Computed values

HSE06+D3 predicts that 4H-tin(IV) sulfide (space group P6$_{3}$mc) has a computed band-gap energy of 2.35 eV. In the lab, it shows a band gap of 2.22 eV (4-layer polytype, optical absorption).
HSE12 gives tetragonal Ac$_{2}$SeSBr$_{2}$ (space group P-4m2) (+0.5% biaxial strain parallel to (001)) a computed band-gap energy of 4.13 eV.
HISS predicts that hexagonal ScMnPb intermetallic (space group P6$_{3}$/mmc) has a computed band-gap energy of 0.00 eV.
r²SCAN predicts that monoclinic Mg$_{3}$CuS$_{3}$Se (space group Cm) (in the unit cell of Mg$_{3}$CdS$_{3}$Se) has a computed band-gap energy of 0.00 eV.
LDA predicts that rhombohedral manganese hafnium fluoride (MnHfF$_{6}$) (space group R-3) has a computed band-gap energy of 2.23 eV.
r2SCAN50+SOC gives tetragonal Pb$_{4}$S$_{3}$Se (space group I4/mmm) a computed band-gap energy of 1.74 eV.
DD-r2SCANH predicts that cubic Ca$_{4}$Po$_{3}$Te (space group Pm-3m) has a computed band-gap energy of 2.63 eV.
r2SCAN+SOC gives orthorhombic zinc cadmium indium sulfide (Zn$_{3}$Cd$_{2}$In$_{2}$S$_{8}$) (space group F222) a computed band-gap energy of 1.75 eV.
DD-r2SCANH+SOC predicts that ZrSnPtSe6 (space group Cm) has a computed band-gap energy of 1.17 eV.
DD-r2SCANH gives BeO (space group F-43m) (-1.5% biaxial strain in the (001) plane) a computed band-gap energy of 10.53 eV. Measurements on unstrained BeO (wurtzite, P63mc) find a band gap of 10.59 eV.
SCAN+rVV10 predicts that orthorhombic molybdenum tungsten germanide (MoWGe$_{4}$) (space group Cmmm) (P = 3 GPa) has a computed band-gap energy of 0.00 eV.
GGA-PBEsol predicts that tetragonal sodium magnesium zinc arsenide (Na$_{2}$MgZnAs$_{2}$) (space group P-4m2) has a computed band-gap energy of 0.32 eV.
HSE predicts that monoclinic lanthanum aluminum telluride (LaAlTe$_{2}$) (space group Pm) (-2.4% uniaxial strain parallel to [001]) has a computed band-gap energy of 0.77 eV.
vdW-DF3-opt1 predicts that rhombohedral magnesium cadmium zinc oxide (MgCd$_{2}$ZnO$_{4}$) (space group R3m) has a computed band-gap energy of 0.15 eV.
optB86b-vdW+U predicts that trigonal beryllium manganese oxide (BeMn$_{2}$O$_{8}$) (space group P-3m1) has a computed band-gap energy of 1.23 eV.
LDA gives monoclinic La$_{4}$S$_{4}$TeSe (space group C2/m) a computed band-gap energy of 1.93 eV.